Simulation summary

Within PBEsol, orthorhombic PbRuO3 in Pnma, No. 62 (pressurized to 6 GPa) is found to have a theoretical density of 10.11 g/cm^3, a nearest-neighbor distance averaged over all atoms of 2.063 Å and a change in cell volume of -3.126 %.
WC in P4/nmm was studied in HSE06, where its density of electronic states g(E) within roughly 0.2 eV on either side of the Fermi level equals 0.390 states/eV per atom and its Fermi velocity averaged over the Fermi surface equals 8.851 10⁵ m/s.
Within r²SCAN, Nb2Co3Al3 in P4mm (+1.5% uniaxial strain along [110]) is found to have a density of electronic states g(E) within roughly 0.2 eV on either side of the Fermi level of 0.673 states/eV per atom, an elastic strain energy of 2.412 meV atom⁻¹ and a uniaxial tensile stress (negative in compression) of 3.952 GPa.
monoclinic Sr3Al2Sn4 in C2/m, No. 12 was studied in optB86b-vdW, where its density of electronic states g(E) within roughly 0.2 eV on either side of the Fermi level equals 0.158 states/eV per atom.
Within HISS, D019 WCo3 is found to have a computed energy gap of 0.00 eV.
rhombohedral TaV3O8 in R-3, No. 148 was studied in PBEsol, where its elastic stiffness constant C13 equals 253.1 GPa, its elastic stiffness constant C33 equals 273.5 GPa, its elastic stiffness constant C44 equals 116.9 GPa, its largest on-site spin moment equals 1.145 Bohr magnetons, its Poisson's ratio νH in the Hill approximation equals 0.368 and its polycrystalline longitudinal sound velocity equals 7.418 km/s.
cubic Mo3W5 in Im-3m, No. 229 was studied in TM (remark: doubtful: it includes the strain energy of another functional's geometry), where its enthalpy of formation equals 0.00 eV atom⁻¹.
tetragonal Hf2N2O in I4/mmm, No. 139 was studied in HSE06, where its computed energy gap equals 3.03 eV.
monoclinic VAu4 in C2/m, No. 12 (+3% biaxial strain in (100), no Poisson relaxation) was studied in HSE06, where its density of electronic states g(E) within roughly 0.4 eV on either side of the Fermi level equals 0.252 states/eV per atom, its largest on-site spin moment equals 2.629 Bohr magnetons, its elastic strain energy equals 24.95 meV atom⁻¹ and its average in-plane stress (tensile positive) equals 7.061 GPa. Experimentally, unstrained VAu4 (I4/m) has an ordered moment of 1 μB (for V, pulsed-field magnetization).
triclinic C10H14O4Pt in P-1, No. 2 was studied in rVV10 (remark: doubtful), where its CBM effective mass equals 2.78 m0.
hexagonal Ti2CoAl3 in P63/mmc, No. 194 was studied in optB86b-vdW+SOC, where its density of electronic states g(E) within roughly 0.4 eV on either side of the Fermi level equals 0.988 states/eV per atom, its largest on-site spin moment equals 0.474 Bohr magnetons and its maximum absolute local orbital moment equals 0.021 Bohr magnetons.
monoclinic CaSnSb2O8 in C2/m, No. 12 was studied in r²SCAN, where its mean atomic volume equals 12.5 Å3/atom.
BaCa2NP in P4/mmm (at 1.5 GPa) was studied in HSE06, where its mean atomic volume equals 23.9 Å3/atom.
Within HSE06+D3(BJ), monoclinic C12H6Se6 in C2/c, No. 15 (pressurized to 4 GPa) (remark: doubtful: the cell isn't fully relaxed) is found to have a mean atomic volume of 12.1 Å3/atom. As measured, C12H6Se6 (C2/c) at ambient pressure has a volume of 16.01 Å³/atom (295 K, diffraction).
triclinic C48H20Cl4 in P-1, No. 2 (pressurized to 2 GPa) was studied in rVV10, where its a-axis lattice constant equals 3.691 Å, its unit-cell parameter b equals 13.74 Å, its lattice constant c equals 14.53 Å, its theoretical density equals 1.830 g/cm^3, its nearest-neighbor distance averaged over all atoms equals 1.247 Å and its shortest bond length from H to its first coordination sphere equals 1.077 Å. As measured, C48H20Cl4 (P-1) has a = 4.074, b = 14.151, c = 14.771 Å (single crystal, 200 K, single-crystal X-ray diffraction, on the paper's own axes).
monoclinic SnS in P21/m, No. 11 (-1% (001) biaxial strain) was studied in TASK, where its computed Eg^dir equals 1.624 eV. Experiment gives unstrained SnS (Pnma) a smallest direct gap of 1.23 eV (20 K, photoreflectance).
cubic HfPd7 in Fm-3m, No. 225 (pressurized to 6 GPa) was studied in HSEsol, where its computed energy gap equals 0.00 eV.
Mg6TiSe8 in Fm-3m was studied in PBEsol, where its mean atomic volume equals 21.2 Å3/atom.
Within rev-vdW-DF2, hexagonal V2MoSe6 in P-6m2, No. 187 (uniaxial strain ε = +1% along [11-20]) is found to have a largest on-site spin moment of 0.837 Bohr magnetons, an elastic strain energy of 0.837 meV atom⁻¹ and a uniaxial tensile stress (negative in compression) of 1.321 GPa.
Within SG4, trigonal YLuAl2O6 in P-3m1, No. 164 is found to have a median optical transition energy E_med of 10.02 eV.
ilmenite-type ZnSnO3 in R-3, No. 148 (uniaxial strain ε = -2% along [0001]) was studied in r²SCAN, where its mean atomic volume equals 11.3 Å3/atom.
Within r2SCAN+rVV10, trigonal Ti2MoS2Se4 in P3m1, No. 156 is found to have an enthalpy of formation of -1.07 eV atom⁻¹.
monoclinic Ir2Co2PdAl5 in C2/m, No. 12 was studied in PBEsol+DMFT, where its largest screened d-shell local moment in the paramagnetic phase equals 0.416 Bohr magnetons, its largest equal-time local magnetic moment of any d shell equals 1.379 Bohr magnetons and its quasiparticle mass enhancement factor m*/mb equals 1.542.
Within r²SCAN, Na3SbCo2O6 in C2/m (spins up-up-down) is found to have a total magnetic moment per atom of 0.17 μ_B/atom.